When CoH₃Zr (Cmcm, orthorhombic) (under biaxial strain of -1.5% in the (001) plane) is calculated with MACE-MPA-0 (machine-learned potential), the energy difference ΔE with respect to the unstrained lattice is 3.322 meV/atom and the mean in-plane normal stress in the tension-positive convention is -4.623 GPa.
We ran PET-OMat-S (machine-learned potential) on CGeSi₂ (P3m1, trigonal) (under biaxial strain of +1.6% in the (112̄0) plane) and found that its volume is 15.5 A^3/atom.
When CdMg₂O₄Zn (Pm, monoclinic) is calculated with r2SCAN, the minimum first-shell distance around Zn is 1.941 Å and the maximum first-shell bond length around zinc is 1.993 Å.
We ran PET-OMat-S (machine-learned potential) on In₂N₄ScY (Pmm2, orthorhombic) and found that its Hill shear modulus is 86.56 GPa, its Young's modulus E in the Hill approximation is 219.5 GPa, its ν_H is 0.268, its longitudinal sound speed in the polycrystalline material is 6.408 km s⁻¹, its polycrystalline transverse sound velocity is 3.608 km s⁻¹ and its elastic Debye temperature θ_D is 507.0 K.
We ran PBE on diamond (C) and found that its bulk modulus is 435 GPa. Measurements on it find a bulk modulus of 442 GPa (diamond, isothermal).
When BiSb₃Sn₂Te₈ (Cm, monoclinic) (under biaxial strain of +0.75% in the (100) plane) is calculated with PBE, the calculated bandgap is 0.17 eV.
We ran r2SCAN on NbSi₂Ti (Immm, orthorhombic) (remark: doubtful: it includes the strain energy of another functional's geometry) and found that its formation energy from the elements is -0.46 eV per atom.
We ran PBE on Ba₂CoO₆Ta (P4/mmm, tetragonal) and found that its electronic density of states near the Fermi level (within about 0.2 eV) is 0.304 states/eV per atom, its degree of spin polarisation around E_F is -57.93 % and its largest local magnetic moment (spin contribution) is 2.351 μ_B.
We ran PET-OMat-S (machine-learned potential) on α-Zr (P6₃/mmc, hexagonal) and found that its C44 is 28.25 GPa, its ν_H is 0.355, its longitudinal sound speed in the polycrystalline material is 4.425 km s⁻¹, its polycrystalline transverse sound velocity is 2.096 km s⁻¹ and its elastic Debye temperature θ_D is 245.4 K. In the lab, it shows a C44 of 32.07 GPa (single crystal, 300 K), a Poisson's ratio of 0.33 (hcp, polycrystal, 97.6% purity, textured), a longitudinal speed of sound of 4.77 km/s (ultrasonic), a transverse speed of sound of 2250 m/s (hexagonal, 298 K) and a Debye temperature of 288 K (hexagonal, mean characteristic temperature).
We ran SevenNet-0 (machine-learned potential) on GeCO4 (C2) and found that its lowest Γ-point phonon frequency excluding acoustic modes (imaginary reported as negative) is 47.25 cm^-1.
When ordered HgSe₀.₅Te₀.₅ (R3m, rhombohedral) is calculated with PBE, the total energy with respect to the P4̄m2 structure is 2.84 meV/atom.
When Ge₃N₈Zr₃ (Imm2, orthorhombic) is calculated with PBEsol, the volume is 12.1 A^3/atom.
When ZrTiN (Pmn21) is calculated with PBE, the unit-cell edge length a is 3.176 Å, the b-axis lattice constant is 5.203 Å, the c is 5.200 Å, the mass density is 5.916 g/cc and the nearest-neighbor distance averaged over all atoms is 2.152 Å.
When pyrochlore Bi₂O₇Sn₂ (Fd3̄m, cubic) ([001] axis strained uniaxially by -2%) is calculated with PBE, the electron band mass is 0.39 m_0.
We ran SevenNet-0 (machine-learned potential) on AlBF₄S (F4̄3m, cubic) and found that its volume is 12.5 A^3/atom.
When TaNbAs2O10 (Pm) is calculated with HSE06, the calculated minimum vertical band gap is 2.159 eV.
When Hf2Ti6CN3 (C2/m) is calculated with PBEsol, the volume is 13.0 A^3/atom.
When Al₂HfO₆Sr (R32, rhombohedral) (under 4 GPa pressure) is calculated with SevenNet-l3i5 (machine-learned potential), the volume is 10.1 A^3/atom.
When Ba₂O₆TiZr (P4/mmm, tetragonal) (under uniaxial strain of +2% in the [100] direction, other dimensions fixed) is calculated with PBEsol+U, the electron band mass is 0.64 m_0.
We ran PET-OMat-S (machine-learned potential) on AlFe (Pm3̄m, cubic) and found that its volume is 11.9 A^3/atom. In experiments on it, the volume is 12.32 Å³/atom (diffraction).
When GaP (R3̄m, rhombohedral) (under 8 GPa pressure) is calculated with LDA, the electron band mass is 0.27 m_0. In experiments on GaP (F-43m) at ambient pressure, the electron mass is 0.34 m_e (300 K, optical).
We ran PBEsol on O₆Sc₂Zn₃ (R3m, rhombohedral) (using the Zn₃In₂O₆ cell parameters) and found that its electron band mass is 0.30 m_0.
When a sheet of SnSeTe (+3.6% biaxial strain in its plane) is calculated with MACE-MPA-0 (machine-learned potential) (remark: without LO-TO splitting), the ω_max(Γ) is 183 cm^-1.
We ran r2SCAN on β-GeTe and found that its formation energy from the elements is 0.00 eV per atom. When GeTe (R3m) is measured, the formation enthalpy is -49.6 kJ/mol, or -0.257 eV per atom (at 298 K).